Formula, Symmetry, Case, Functional, Remark, Result, experiment
Ti2AlSn, "I-4m2, tetragonal", -, GGA-PBEsol, -, bulk resistivity at room temperature 28 micro-ohm cm, -
Ba2Sr2Zn, "P4/mmm, tetragonal", -, GGA-PBEsol, -, atomic volume 50 A^3/atom, -
LaNiO3, "Imma, orthorhombic", -, HSE06 hybrid DFT, -, calculated bandgap energy 0.0 eV, "LaNiO3 (R-3c): band gap = 0 eV (a metal, no gap)"
SrMg2H6, "P-31m, trigonal", -0.75% biaxial strain in the (11-20) plane, rSCAN, -, calculated direct band gap 3.376 eV, -
Ga4CN2O, "I-42m, tetragonal", on the lattice of Al4CN2O, GGA-PBEsol, -, ε(0) 11, -
MgScCu2, "Immm, orthorhombic", -, HSE12s, -, calculated bandgap energy 0.0 eV, -
SrSnN2, "I-42d, tetragonal", -, r2SCAN meta-GGA, -, atomic volume 17 A^3/atom, -
Ta2MoC2Si, "I4mm, tetragonal", -, optB86b-vdW, -, electronic DOS in a window of about ±0.2 eV centered on the Fermi energy 0.490 states/eV per atom, -
Y2ZrO3, "I4/mmm, tetragonal", on the lattice of Y2ZrN3, HSE06 hybrid DFT, doubtful, electronic DOS in a window of about ±0.2 eV centered on the Fermi energy 0.220 states/eV per atom, -
W2RuAl, "Cmmm, orthorhombic", -, rSCAN, -, atomic volume 15 A^3/atom, -
BaFeAsO6, P312, -, MACE-MPA-0 (machine-learned potential), not the ground state, atomic volume 15 A^3/atom, -
Cu3Au-type VPt3, -, -2% uniaxial strain along [111], r2SCAN meta-GGA, -, cell parameter a 3.887 Å; ρ 18.00 g/cm3; mean nearest-neighbour distance 2.725 Å; shortest center-to-vertex distance in the Pt coordination polyhedron 2.725 Å; longest Pt bond length in the first coordination shell 2.772 Å; average transverse strain 0.556 %, unstrained VPt3 (Pm-3m): a = 3.87 Å (diffraction)